DFT results

In experiments on C8H18N2O12Se2V2 (P-1), the volume is 10.36 Å³/atom (100 K, diffraction). At the r2SCAN+U+rVV10 level, C8H18N2O12Se2V2 (space group P-1) shows a cell volume per atom of 10 A^3/atom.